Simulation summary

Q: What does r²SCAN+rVV10 give for a Te$_{\mathrm{Cr}}^{×}$ center in rhombohedral CrCsTe$_{2}$ (No. 166) (28-atom cell, μ$_{i}$ = μ$_{i}$(pure element)) (remark: doubtful: it includes the strain energy of another functional's geometry)?
A: The defect formation energy is 2.12 eV.

Task: estimate the r2SCAN meta-GGA result for trigonal ClFr$_{4}$I$_{5}$K$_{2}$ (No. 164) (remark: doubtful).
Answer: hole mass (harmonic mean over directions) 1.690 m_e

Q: What does r2SCAN meta-GGA give for Nb substituting for Sc (9-fold site) in Sc5Si2Sb (Fmmm) (1 in 20)?
A: The lattice constant a is 10.11 Å, the lattice constant b is 10.20 Å, the lattice constant c is 12.71 Å, the mean distance from the doped site to its 9 nearest neighbours is 2.977 Å and the change in volume per atom is -1.414 %.

Q: What does r2SCAN meta-GGA give for the (110) facet of tetragonal FePt$_{8}$ (No. 139) (11.7-Å-thick slab)?
A: The surface energy is 1.96 J/m².

Task: estimate the DFT-LDA result for the (100) facet of monoclinic CdCl$_{4}$K$_{2}$ (No. 12) (17.2-Å-thick slab).
Answer: calculated smallest direct gap 3.607 eV

Q: What does HISS give for the (100) facet of orthorhombic Cd$_{3}$S$_{3}$Se$_{2}$Zn$_{2}$ (No. 44) (4.0-Å-thick slab) (remark: doubtful: it includes the strain energy of another functional's geometry)?
A: The surface energy is 0.33 J/m².

Task: estimate the HSE06 hybrid DFT result for the (11$\bar{2}$0) facet of rhombohedral Mo$_{4}$NbRu$_{2}$Ti (No. 166) (6.6-Å-thick slab).
Answer: calculated band gap 0.00 eV

Task: estimate the r²SCAN+SOC result for the (10-10) surface of Mg3Y3Ir2Au (P-62m) (19.1 Å film).
Answer: calculated band gap 0.00 eV

Task: estimate the r²SCAN+rVV10 result for the (001) facet of orthorhombic CoGeMo (No. 62) (3.5-Å-thick slab).
Answer: work function 4.53 eV

Task: estimate the HISS result for the (100) facet of tetragonal CoFeNiPt (No. 119) (3.7-Å-thick slab) (remark: doubtful: the cells may be in different spin or electronic states, so their differences needn't come from the stated change).
Answer: density of states within about 0.2 eV of the Fermi level 0.192 states/eV per atom and spin polarisation near the Fermi level 2.08 %

Task: estimate the HSE06 hybrid DFT result for monoclinic F$_{2}$GeIK (No. 11).
Answer: calculated band gap 2.64 eV

Q: What does PET-OMat-S (machine-learned potential) give for tetragonal FeNbNi$_{2}$ (No. 139)?
A: The shear modulus (Hill average) is 84.32 GPa, the Young's modulus (Hill average) is 214.9 GPa, the elastic constant C11 is 214.9 GPa, the elastic constant C12 is 127.3 GPa, the elastic constant C13 is 122.2 GPa and the elastic constant C33 is 260.6 GPa.

Q: What does r2SCAN meta-GGA give for orthorhombic Hf$_{2}$IrMn$_{3}$Ti$_{2}$ (No. 47) (remark: doubtful)?
A: The energy of formation is -0.31 eV per atom.

Q: What does DFT (PBEsol) give for a K$_{\mathrm{Sr}}$ center in rhombohedral MoO$_{6}$Sr$_{3}$ (No. 148) (1 in every 12 substituted)?
A: The substitution energy is 4.48 eV.

Q: What does optPBE-vdW give for the (001) facet of orthorhombic GeRu$_{5}$Sc$_{6}$ (No. 71) (20.2-Å-thick slab)?
A: The work function is 4.19 eV.

Task: estimate the MS0 result for a freestanding sheet of trigonal BrHIY (No. 164) (N = 2 layers).
Answer: hole mass (harmonic mean over directions) 1.105 m_e

Task: estimate the SevenNet-0 (machine-learned potential) result for cubic F$_{6}$KLiRhTl (No. 216).
Answer: volume 14.2 Å³ per atom

Q: What does DFT (PBEsol) give for tetragonal AlMo$_{4}$Nb$_{5}$ (No. 123)?
A: The bulk modulus is 209 GPa.

Q: What does r²SCAN+SOC give for a neutral C vacancy (next to 6 Ta) in V2HfTa2C5 (R3m) (40-atom cell)?
A: The density of states within about 0.4 eV of the Fermi level is 0.369 states/eV per atom.

Task: estimate the PET-OMat-S (machine-learned potential) result for monoclinic Te$_{12}$TiZr$_{3}$ (No. 8) (remark: doubtful: it includes the strain energy of another functional's geometry).
Answer: energy of mixing from ZrTe3 and TiTe3 in the P21/m structure 7.066 meV/atom

Task: estimate the N12 result for the (100) facet of tetragonal AgAl$_{2}$CuTe$_{4}$ (No. 121) (6.1-Å-thick slab) (remark: doubtful: it includes the strain energy of another functional's geometry).
Answer: surface energy 0.60 J/m²

Task: estimate the rVV10 result for a P$_{\mathrm{Se}}$ center (site 2 of 4) in trigonal GaIn$_{2}$SSe$_{2}$ (No. 156) (1 in every 16 substituted) (remark: doubtful).
Answer: substitution energy 1.65 eV

Task: estimate the HSE12 result for orthorhombic Sr$_{2}$CuO$_{3}$ (distrontium cuprate) (No. 71) (remark: doubtful: the cells may be in different spin or electronic states, so their differences needn't come from the stated change).
Answer: calculated band gap 0.00 eV
In experiments on Sr2CuO3 (Immm), the band gap is 1.5 eV (single-chain cuprate).

Q: What does DFT (PBEsol) give for the (11$\bar{2}$0) facet of trigonal Bi$_{2}$Hf$_{3}$P$_{2}$Ti (No. 156) (5.6-Å-thick slab)?
A: The surface energy is 1.61 J/m².